Calculated properties

LiN3 in R-3m by LDA => volume 10.1 Å³ per atom
TaNb2VN4 in Pmm2, +1% biaxial strain in the (001) plane by PET-OMAD-S+D3(BJ) (machine-learned potential) => volume 10.0 Å³ per atom
PdNi2CuIn2 in Cmmm, No. 65 by PET-OMat-S (machine-learned potential) => volume 17.5 Å³ per atom
Y2PdGe in P2_1/m, No. 11 by PBEsol => volume 22.2 Å³ per atom
Cr4AgZnSe8 in F-43m, No. 216 by optPBE-vdW => volume 21.9 Å³ per atom
CsAsO2 in P3121 by LDA => volume 19.5 Å³ per atom
ordered Mg0.4Cd0.6S in I-4m2, No. 119 by PBEsol+D3(BJ) => volume 23.2 Å³ per atom
Pb2TaO4 in I4/mmm, No. 139 by r2SCAN => volume 15.3 Å³ per atom
Cs2PbHgCl6 in P4/mmm, No. 123, P4/mmm-type order, 67% pairs of dissimilar atoms by PET-OMat-S (machine-learned potential) => volume 34.4 Å³ per atom
V4FeIr5 in P4/mmm, No. 123 by MACE-MPA-0 (machine-learned potential) => volume 13.8 Å³ per atom
HfGe2 in Cmcm by vdW-DF3-opt2 => volume 17.6 Å³ per atom [experiment: volume = 18.03 Å³/atom (diffraction)]
VNb2Pt2S10 in P-3m1, No. 164 by rev-vdW-DF2 => volume 18.9 Å³ per atom